TiVS4, sheet
functional: DFT (PBEsol)
net magnetic moment: 0.12 μB per atom

orthorhombic zirconium platinum germanide ZrPtGe2 (Pmn21, No. 31), +3.6% biaxial strain in the (010) plane
functional: DFT (PBEsol)
calculated band gap: 0.00 eV

cubic titanium indium nitride Ti3InN4 (Pm-3m, No. 221), on the lattice of Zr3InN4
functional: DFT (PBE)
density of states within about 0.2 eV of the Fermi level: 0.650 states/eV per atom
spin polarisation near the Fermi level: 24.76 %
largest spin moment on one atom: 0.145 μB

L11 CoPt
functional: DFT (PBEsol)
net magnetic moment: 1.06 μB per atom
experimental value: CoPt (L1_0, P4/mmm): saturation moment per atom 0.95 μB (sample only partially ordered, neutron diffraction)

orthorhombic vanadium niobium oxide VNbO4 (Cmmm, No. 65), on the lattice of TaNbO4
functional: hybrid DFT (HSE06)
calculated band gap: 0.00 eV

rhombohedral Zn2SeTe (R3m, No. 160), -3% biaxial strain in the (0001) plane
functional: DFT (PBE)
volume: 25.4 Å³ per atom

orthorhombic Ti8CN3 (C222, No. 21)
functional: GFN1-xTB (tight binding)
volume: 12.4 Å³ per atom

trigonal WSSe (P-3m1, No. 164)
functional: PBE0@PBE
calculated smallest direct gap: 2.896 eV
experimental value: WSSe (alloy, P63/mmc): optical gap 1.77 eV (1 layer, micro-photoluminescence peak)

tetragonal lead hafnium zirconium oxide Pb2HfZrO6 (P4/mmm, No. 123), on the lattice of Pb2HfTiO6
functional: hybrid DFT (HSE06)
calculated band gap: 3.39 eV

orthorhombic scandium gallium nitride ScGaN2 (Pna21, No. 33)
functional: MACE-MPA-0 (machine-learned potential)
volume: 13.0 Å³ per atom

LiInTe2 (R3m), +2% biaxial strain in the (0001) plane, other dimensions held
functional: DFT (PBEsol)
calculated band gap: 0.00 eV
experimental value: unstrained LiInTe2 (tetragonal, I-42d): band gap 1.5 eV (direct)

titanium nitride TiN
functional: DFT-LDA
remark: without LO-TO splitting
highest zone-center phonon frequency: 554 cm⁻¹

ZrCo6Ge6 (P6/mmm)
functional: DFT-LDA
density of states within about 0.4 eV of the Fermi level: 0.754 states/eV per atom

rhombohedral In2Ga2P3As (R3m, No. 160), -1.5% uniaxial strain along [0001]
functional: MACE-MPA-0 (machine-learned potential)
volume: 24.3 Å³ per atom

aluminum antimonide AlSb, -3.6% biaxial strain in the (001) plane, other dimensions held
functional: GW (G0W0@PBE)
calculated smallest direct gap: 2.577 eV
experimental value: unstrained AlSb (zincblende, F-43m): smallest direct gap 2.3 eV (295 K, critical point E0, electroreflectance)

β-Ti
functional: DFT (PBEsol)
volume: 16.6 Å³ per atom
experimental value: volume 17.68 Å³/atom (298 K, diffraction)

monoclinic tantalum platinum silicide Ta5Pt3Si8 (Pm, No. 6), +2.25% biaxial strain in the (001) plane
functional: r2SCAN+rVV10
density of states within about 0.4 eV of the Fermi level: 0.403 states/eV per atom

Li2BiNbO6 (R-3)
functional: DFT-LDA
density: 6.280 g/cm³
mean distance to the nearest neighbour: 1.939 Å
lattice constant a: 5.149 Å
lattice constant c: 14.23 Å
mean distance from the Bi site to its 6 nearest neighbours: 2.092 Å

cubic SrVO3, +1% biaxial strain in the (111) plane
functional: WC
density of states within about 0.2 eV of the Fermi level: 0.318 states/eV per atom
largest spin moment on one atom: 0.000 μB

gallium nitride GaN
functional: DFT-LDA
volume: 11.1 Å³ per atom
experimental value: volume 11.52 Å³/atom (diffraction)

tetragonal NbSi2C3 (I-4m2, No. 119), -1% uniaxial strain along [001]
functional: DFT (PBEsol)
volume: 11.5 Å³ per atom

cubic Cd4SeS3 (Pm-3m, No. 221)
functional: DFT (PBEsol)
volume: 20.2 Å³ per atom

orthorhombic Ta5TiC3N3 (Imm2, No. 44)
functional: DFT (PBEsol)
density: 12.35 g/cm³
mean distance to the nearest neighbour: 2.088 Å
lattice constant a: 5.843 Å
lattice constant b: 9.070 Å
lattice constant c: 5.229 Å
mean distance from the Ti site to its 3 nearest neighbours: 2.073 Å

orthorhombic scandium aluminum nitride Sc3AlN4 (Cmmm, No. 65), +1% uniaxial strain along [001]
functional: DFT (PBEsol)
remark: without LO-TO splitting
highest zone-center phonon frequency: 688 cm⁻¹